Calculated properties

We ran r²SCAN with spin–orbit coupling on AlK₃S₃ [C2/m] and found that its r2SCAN gap with the coupling is 3.51 eV. We ran r²SCAN with spin–orbit coupling on YLi₂Cl₅ [Cmcm] and found that its r2SCAN gap with the coupling is 4.83 eV. When MgNb2O4 [Pbcm] is calculated with r²SCAN with spin–orbit coupling, the r2SCAN gap with the coupling is 1.48 eV. We ran r²SCAN with spin–orbit coupling on AcRuTlH6 [P3m1] and found that its r2SCAN gap with the coupling is 2.01 eV. We ran r²SCAN with spin–orbit coupling on C₁₁H₁₈Cl₃N₃O₃ [Pc] and found that its r2SCAN gap with the coupling is 4.58 eV. When Ba2(BO3)I [P-3m1] is calculated with r²SCAN with spin–orbit coupling, the r2SCAN gap with the coupling is 4.36 eV. We ran r²SCAN with spin–orbit coupling on titanite-type AlCaSiO₄F and found that its r2SCAN gap with the coupling is 6.18 eV. When KAg2AsCl6 [R3] is calculated with r²SCAN with spin–orbit coupling, the r2SCAN gap with the coupling is 2.86 eV. Measurements on ZnK2S2 (Ibam) find a band gap of 3.9 eV (powder, diffuse reflectance). When ZnK₂S₂ [Ibam] is calculated with r²SCAN with spin–orbit coupling, the r2SCAN gap with the coupling is 3.37 eV. When Bi₂Zn₂Ba₂O [P6₃/mmc] is calculated with r²SCAN with spin–orbit coupling, the r2SCAN gap with the coupling is 0.00 eV. We ran r²SCAN with spin–orbit coupling on GaCl₃ [C2/m] and found that its r2SCAN gap with the coupling is 4.73 eV. We ran r²SCAN with spin–orbit coupling on Ca3(SeO4)(TeO3)2 [P21] and found that its r2SCAN gap with the coupling is 4.26 eV. When PbRb₂S₂ [P2₁/c] is calculated with r²SCAN with spin–orbit coupling, the r2SCAN gap with the coupling is 1.72 eV. When Ba5Bi2O2 [P4/mmm] is calculated with r²SCAN with spin–orbit coupling, the r2SCAN gap with the coupling is 0.00 eV. When C₁₄H₁₀N₆ [P1̄] is calculated with r²SCAN with spin–orbit coupling, the r2SCAN gap with the coupling is 3.42 eV. When LiKSO₄ [P31c] is calculated with r²SCAN with spin–orbit coupling, the r2SCAN gap with the coupling is 6.10 eV. When BaHgCdBr6 [P312] is calculated with r²SCAN with spin–orbit coupling, the r2SCAN gap with the coupling is 2.60 eV. When PbRbAs [P6₃mc] is calculated with r²SCAN with spin–orbit coupling, the r2SCAN gap with the coupling is 0.36 eV. We ran r²SCAN with spin–orbit coupling on CsTl2ZnF5 [I4/mcm] and found that its r2SCAN gap with the coupling is 3.35 eV. Measurements on Cs2TeI6 (Fm-3m) find an optical gap of 1.59 eV (UV-vis reflectance). When vacancy-ordered double perovskite Cs₂TeI₆ is calculated with r²SCAN with spin–orbit coupling, the r2SCAN gap with the coupling is 1.25 eV. When ScCsP₂Se₂S₅ [C2] is calculated with r²SCAN with spin–orbit coupling, the r2SCAN gap with the coupling is 1.96 eV. When Sr3Ge2P4 [P21/c] is calculated with r²SCAN with spin–orbit coupling, the r2SCAN gap with the coupling is 1.15 eV. In the lab, C8H5NO (P21/c) shows an optical gap of 1.7 eV (film, UV-vis absorption edge). When C₈H₅NO [P2₁/c] is calculated with r²SCAN with spin–orbit coupling, the r2SCAN gap with the coupling is 2.92 eV. When K₃Nb₃O₁₂B₂ [P31m] is calculated with r²SCAN with spin–orbit coupling, the r2SCAN gap with the coupling is 2.93 eV.